BaAu2Sn2 (P4/nmm): theory against experiment

Volume: calculated: PET-OMat-S (machine-learned potential) 27.24 Å³/atom; PBEsol 25.6 Å³/atom; r2SCAN+rVV10 25.82 Å³/atom; r²SCAN 26.32 Å³/atom | lab: 25.76 Å³/atom (273 K, diffraction)
Lattice constant c: calculated: r²SCAN 11.26 Å | lab: 11.213 Å (273 K, diffraction)
Lattice constant a: calculated: r²SCAN 4.839 Å | lab: 4.793 Å (273 K, diffraction)